PBEsol predicts that tetragonal potassium copper oxide KCuO [I4/mmm] has a cell parameter a of 9.213 Å, a c-axis lattice parameter of 5.473 Å, a mass density of 3.392 g/cm³ and an average distance from each atom to its closest neighbor of 2.108 Å. As measured, it has a = 9.35, c = 5.44 Å (diffraction). As measured, KCuO (KAgO type, I-4m2) has a density of 3.27 g/cm³ (directly measured density).
PBE gives BaSrTi2O6 [I4mm] (+4.5% shear strain between [001] and [100]) a calculated E$_{g}$ of 2.19 eV. As measured, Ba0.5Sr0.5TiO3 (alloy, Pm-3m) has an optical gap of 3.05 eV (film, spin-coated at 5500 rpm on Si, annealed at 850 C, Tauc plot from reflectance).
PBEsol gives rhombohedral intermetallic Nb$_{3}$WMo$_{3}$ [R3m] (+3% biaxial strain in the (0001) plane) a DOS within ~0.2 eV of E$_{F}$ of 0.774 states/eV per atom, an elastic strain energy of 27.04 meV atom⁻¹ and an avg. in-plane stress (+ = tension) of 8.830 GPa.
MACE-MPA-0+D3(BJ) (machine-learned potential) gives trigonal TiSnS$_{3}$Se [P3m1] a Hill shear modulus of 21.45 GPa, a modulus of elasticity (Hill average) of 53.16 GPa, a C$_{11}$ of 121.9 GPa, a C$_{12}$ of 35.29 GPa, a C$_{13}$ of 7.41 GPa and a C$_{33}$ of 32.58 GPa.
PBEsol predicts that monoclinic Hf$_{6}$CN$_{3}$ [Pm] (+0.75% biaxial strain in the (100) plane) has a DOS within ~0.2 eV of E$_{F}$ of 0.519 states/eV per atom, an elastic strain energy of 2.323 meV atom⁻¹ and an avg. in-plane stress (+ = tension) of 3.665 GPa.
PBEsol predicts that a sheet of In4Se3S (+2.4% biaxial strain in its plane) has an electron effective mass of 0.18 mₑ.
r2SCAN gives tetragonal Ba$_{3}$ZnP$_{2}$S [P4/mmm] a harmonic mean of the directional hole effective masses of 0.389 mₑ.
r2SCAN predicts that tetragonal magnesium lanthanum yttrium oxide MgLaYO$_{4}$ [I4mm] has a cell parameter a of 3.829 Å, a c-axis lattice parameter of 12.17 Å, a mass density of 5.884 g/cm³, an average distance from each atom to its closest neighbor of 2.072 Å, a shortest Mg–neighbor distance in the first coordination shell of 1.914 Å and a distance from Mg to its farthest first-shell neighbor of 2.311 Å.
r2SCAN gives tetragonal barium calcium titanium oxide BaCaTi$_{2}$O$_{6}$ [P4/mmm] (at 12 GPa) a cell volume per atom of 11.5 A^3/atom.
PBEsol predicts that a nanosheet of nickel dibromide (NiBr$_{2}$) has an electron affinity χ of 5.13 eV.
PBEsol gives monoclinic cadmium mercury selenide CdHg$_{2}$Se$_{3}$ [Cm] a calculated E$_{g}$ of 0.00 eV.
PBE gives Heusler MnNi2Sn [Fm-3m] a magnetic moment of 1.02 μB/atom. When it is measured, the saturation moment per atom is 1.012 μB (saturation magnetisation).
RPBE predicts that MnFeCo2Ni4 [Pmm2] has a magnetic moment of 1.48 μB/atom.
PBEsol predicts that trigonal ordered Mg$_{0.25}$Zn$_{0.75}$O [P3m1] (-1.5% biaxial strain in the (10-10) plane, other dimensions held) has an average distance from each atom to its closest neighbor of 1.953 Å, a shortest O–neighbor distance in the first coordination shell of 1.940 Å and a distance from O to its farthest first-shell neighbor of 1.970 Å.
MEAM (force field) gives α-cobalt [P6$_{3}$/mmc] (+2% biaxial strain in the (0001) plane) a cell volume per atom of 11.3 A^3/atom. As measured, unstrained Co (P63/mmc) has a volume of 11.07 Å³/atom (diffraction).
r2SCAN gives bcc cesium (-2.4% uniaxial strain along [001]) a DOS within ~0.2 eV of E$_{F}$ of 1.180 states/eV per atom and a ⟨v$_{F}$⟩ of 6.153 10⁵ m/s.